Simulation summary

formula; symmetry; system; theory; result; observed
Ba3Mg4Cd2Bi6; C2/m; -; r2SCAN; bulk modulus B_0 35 GPa; -
B5C36N5; Cm; -; r2SCAN; cell volume per atom 9.2 Å³/atom; -
Cd6BeCoCr16S32; P3m1; -; HSE06; calculated smallest valence-to-conduction band separation at the same k-point 2.13 eV; -
RuPoBr6; P-1; -; r2SCAN+rVV10; enthalpy of formation -0.42 eV per atom; -
Cu2NiGeS4; Fmm2; -; HSE06; calculated bandgap energy 1.11 eV; Cu2NiGeS4 (I-4): band gap = 1.8 eV (film)
Ba2BiBr; R-3m; -; r2SCAN+rVV10; "density ρ 5.53 g/cm³; crystal binding energy relative to isolated atoms 3.82 eV per atom"; -
Cu2Ga2TaSe5; Cm; -; r2SCAN+rVV10; net spin moment 0.00 μB/atom; -
Suzuki phase Li6MgF8; -; (110) surface plane; r2SCAN; surface energy σ 0.75 J/m²; -
BaSr3Ag4Bi4; C2/m; -; r2SCAN+rVV10; enthalpy of formation -0.73 eV per atom; -
ZrMoGa3; Cmme; -; r2SCAN; cell volume per atom 16.7 Å³/atom; -
AlGe3N5; C2/m; -; r2SCAN; "density ρ 4.89 g/cm³; formation energy with respect to competing phases 51 meV atom⁻¹; crystal binding energy relative to isolated atoms 4.79 eV per atom"; -
Ra6Bi2O11; I-4; -; r2SCAN; net spin moment 0.00 μB/atom; -